Simulation summary

Formula  Symmetry  Case  Method  Remark  Result  measured
Ga4P3Bi  R3m  -  DFT-PBEsol  -  lowest ω_opt(Γ) (< 0 if imaginary) 30.07 cm-1  -
LuRu2P2  I4/mmm, No. 139  -  MS-PBEl  -  formation enthalpy -1.0 eV per atom  -
Cs2Zn3Zr2S8  P-1, No. 2  -  DFT-r2SCAN  -  theoretical density 3.638 g/cm^3; nearest-neighbor distance averaged over all atoms 2.502 Å; lattice constant a 6.846 Å; unit-cell edge length b 7.336 Å; lattice parameter c 9.273 Å; mean distance between the Zn site and its first-shell neighbors 2.353 Å  -
B3N2P  P3m1, No. 156  -  GFN1-xTB (tight binding)  without LO-TO splitting  highest optical phonon frequency at Γ 1042 cm-1  -
HgZn2CdSSe3  Cm, No. 8  +1.5% biaxial strain parallel to (001)  DFT-r2SCAN  -  V/N 25 Å³ per atom  -
CsF2  I4/mmm, No. 139  -  DFT-PBEsol  -  V/N 20 Å³ per atom  -
Zr6C3N2  C2/m, No. 12  -  DFT-r2SCAN  -  V/N 14 Å³ per atom  -
Y6Pt3AlGa2  C2, No. 5  -  DFT-PBEsol  -  B0 87 GPa  -
Pt3Cd  Cmmm, No. 65  -  DFT-PBEsol  -  average DOS within approximately ±0.2 eV of the Fermi level 0.760 states/eV per atom; average band velocity magnitude at EF 4.929 10⁵ m/s; direction-averaged ωp 6.701 eV; bulk resistivity × MFP, directional mean 6.798 10⁻¹⁶ Ω m²  -
SnSSe  P21/m, No. 11  -  r2SCAN+rVV10  -  lattice constant a 6.133 Å; unit-cell edge length b 3.746 Å; lattice parameter c 6.476 Å; theoretical density 5.129 g/cm^3; nearest-neighbor distance averaged over all atoms 2.618 Å; conventional unit-cell parameter β 90.59 degrees  -
YScV2O8  I-4, No. 82  -  DFT (LDA)  -  formation enthalpy -3.3 eV per atom  -
Mg2TaO3  C2/m  -  WC  -  average DOS within approximately ±0.4 eV of the Fermi level 0.313 states/eV per atom  -
Ca2IrSi  Amm2, No. 38  -  LDA+SOC  -  average DOS within approximately ±0.2 eV of the Fermi level 0.526 states/eV per atom; average band velocity magnitude at EF 3.676 10⁵ m/s  -
TaW3Ag2  Cmmm  -  DFT-r2SCAN  -  formation enthalpy 0.4 eV per atom  -
CuAgB2S4  I-4, No. 82  -1.2% biaxial strain parallel to (100)  PBEsol+U  -  V/N 15 Å³ per atom  -
Ta4AuC2As  P-6m2  -  DFT-HSE06  -  average DOS within approximately ±0.2 eV of the Fermi level 0.246 states/eV per atom  -
PbRhF6  R-3, No. 148  -  SevenNet-l3i5 (machine-learned potential)  -  B0 18 GPa  -
CuIn3N2S2  P-4m2, No. 115  -  optB88-vdW  doubtful: it includes the strain energy of another functional's geometry  formation enthalpy -0.3 eV per atom  -
VRh  P2/m, No. 10  -  WC  -  calculated band gap 0.0 eV  -
Zn4Bi2IBr  I-4, No. 82  -  PET-OMAD-S (machine-learned potential)  -  V/N 30 Å³ per atom  -
Mg2Sc2S2Se3  P-3m1, No. 164  -  DD-RSH-CAM  -  calculated minimum direct energy gap 3.276 eV  -
Ca2ScSe3  Immm, No. 71  -  DFT (LDA)  -  V/N 22 Å³ per atom  -
Ca2Mg2AgAu3Zn2  C2, No. 5  -  DFT-PBEsol  -  average DOS within approximately ±0.4 eV of the Fermi level 0.434 states/eV per atom; largest normal-mode wavenumber at the simulation cell's Brillouin-zone center 259.4 cm-1; ΔE_mix vs. I-4m2 CaMgAu2Zn and I-4m2 CaMgAg2Zn -1.802 meV atom⁻¹  -
SrRh2Sn2  Fmmm, No. 69  -  r2SCAN+rVV10  -  average DOS within approximately ±0.4 eV of the Fermi level 0.425 states/eV per atom  -
SrIrGe3  I4mm, No. 107  -  DFT-r2SCAN  -  lowest ω_opt(Γ) (< 0 if imaginary) 99.44 cm-1  -
VPd3Se4  P-43m, No. 215  -  DFT-PBEsol  -  theoretical density 5.983 g/cm^3; nearest-neighbor distance averaged over all atoms 2.397 Å; lattice constant a 5.753 Å; average nearest-neighbor distance at the 4-coordinate Pd site 2.452 Å  -
PbGe  Cm, No. 8  keeping the SnGe lattice  DFT-HSE06  -  average DOS within approximately ±0.2 eV of the Fermi level 0.273 states/eV per atom  -
HgPbCl6  R-3, No. 148  keeping the HgSnCl6 lattice  RS-DDH  -  calculated minimum direct energy gap 2.027 eV  -
Zr2TiS3H3Br3  Cm, No. 8  -  DD-r2SCANH  -  calculated band gap 2.4 eV  -
Ni3Sn  P63/mmc, No. 194  +0.8% biaxial strain parallel to (10-10)  DFT-HSE06  -  calculated band gap 0.0 eV  unstrained Ni3Sn (P63/mmc): band gap = 0 eV (metallic, no gap)
SiGeCl4  Pmn21, No. 31  +3% biaxial strain parallel to (100)  rVV10  -  V/N 30 Å³ per atom  -
KLuSe2  P-3m1, No. 164  -2% biaxial strain parallel to (10-10)  DFT-r2SCAN  -  lowest ω_opt(Γ) (< 0 if imaginary) 87.17 cm-1; average ε∞ 5.045; zero-frequency electronic refractive index (directional average) 2.246  -